First-principles data

compound, symmetry, system, method, remark, result, experiment
Ag2In3, -, "(0001) film, about 12 Å thick", r²SCAN+rVV10, doubtful, density of states N(E) averaged over approximately EF ± 0.2 eV 0.496 states/eV per atom, -
trigonal ordered HgS₀.₅Se₀.₅(11-20) surface, "P3m1, trigonal", 8.5-Å-thick slab, PBE+D3, -, electron affinity (EA) 4.61 eV, -
Na4OBr2, I4/mmm, "(001) surface, 14.5 Å film", PBE, -, electron affinity (EA) 1.81 eV, -
rhombohedral Bi, R-3m, "Pb substituting for Bi, 3.12% Pb", PBE, doubtful, density of states N(E) averaged over approximately EF ± 0.4 eV 0.258 states/eV per atom, -
MnSeO3, Pnma, "(100) surface, 12.0 Å film", r2SCAN, not the ground state, VBM depth below vacuum 5.81 eV, -
Y2Sc2InN5, I4mm, "(110) surface, 9.4 Å film", PBEsol, -, electron affinity (EA) 2.62 eV, -
AuAg, -, "(11-20) film, about 9 Å thick ({110} on the underlying cubic axes)", PBEsol, -, electron work function 4.67 eV, -
Pb2SSe, R-3m, "(11-20) surface, 8.5 Å film", LDA, doubtful: it includes the strain energy of another functional's geometry, γ_surf 0.47 J m⁻², -
Sb2Te3, R-3m, "sheet, 2 layers", LDA, -, calculated energy gap 0.36 eV, bulk Sb2Te3 (R-3m): band gap = 0.3 eV (300 K)
monoclinic CoNi₃Si₄, "Pm, monoclinic", "Co_Si[0] defect (site 1 of 4), 32-atom supercell", PBEsol, -, density of states N(E) averaged over approximately EF ± 0.4 eV 0.417 states/eV per atom; spin polarization ratio near the Fermi energy -19.65 %; total spin magnetic moment of the cell 2.333 μB; maximum atom-resolved spin moment 1.605 μB, -
hexagonal WS₂, "P6₃/mmc, hexagonal", "2D sheet, 3 monolayers", PBE+D3(BJ), -, electron affinity (EA) 4.01 eV, "WS2 (R3m): electron affinity = 3.62 eV (film, 1 layer, inverse photoemission with UPS)"
4H-Ge, -, "Geᵢ[0] defect, relative to the pure elements, supercell of 32 atoms", SevenNet-0 (machine-learned potential), -, formation enthalpy 1.43 eV, -
Hf2N2O, I4/mmm, "(101) surface, 7.4 Å film", TPSS, doubtful: it includes the strain energy of another functional's geometry, γ_surf 1.06 J m⁻², -
Si2CGe, R3m, "(11-20) surface, 5.0 Å film", revPBE, doubtful, density of states N(E) averaged over approximately EF ± 0.2 eV 0.319 states/eV per atom, -
orthorhombic TiSnGe₄Si₂O₁₆, "Pmm2, orthorhombic", -, r2SCAN, -, mh* (harmonic average over directions) 1.395 m₀; mixing energy relative to SnGe₂SiO₈ and TiGe₂SiO₈ in the Pmmn structure 2.753 meV atom⁻¹, -
trigonal CoCl₂, "P-3m1, trigonal", "2D sheet, 2 monolayers", LDA, -, total magnetic moment per atom 1.00 μ_B/atom, -
orthorhombic NbTi₃Si₄, "Pmmm, orthorhombic", "Va_Si[0] defect (site 1 of 2), 32-atom supercell", PBE, -, density of states N(E) averaged over approximately EF ± 0.4 eV 0.687 states/eV per atom, -
orthorhombic NiAl₂(001) surface, "Immm, orthorhombic", 4.0-Å-thick slab, r2SCAN, -, density of states N(E) averaged over approximately EF ± 0.2 eV 0.701 states/eV per atom, -
monoclinic In₂Ga₂As₃Sb, "Cm, monoclinic", -, PET-OMAD-S (machine-learned potential), -, E_f -0.18 eV per atom, -
Bi2InSbS6, Cm, "sheet, 1 layer", PBE+D3, -, electron affinity (EA) 5.25 eV, -
orthorhombic Hg₃Se₂Te(010) surface, "Imm2, orthorhombic", 13.6-Å-thick slab, PBE+D3(BJ), -, calculated smallest valence-to-conduction band gap at the same k-point 0.253 eV, -
LaRhGe3, I4mm, "(100) surface, 4.4 Å film", LDA+SOC, -, density of states N(E) averaged over approximately EF ± 0.2 eV 0.709 states/eV per atom, -
orthorhombic CoNiGeSi, "Pmc2₁, orthorhombic", -, LDA, -, E_f -0.50 eV per atom, -
trigonal ordered W₀.₂₅Mo₀.₇₅N, "P-3m1, trigonal", "Va_Mo[0] defect (site 2 of 2), 32-atom supercell", PBEsol, -, mean outward NN displacement Δr around the defect 0.001 Å; max. displacement of host atoms 0.093 Å, -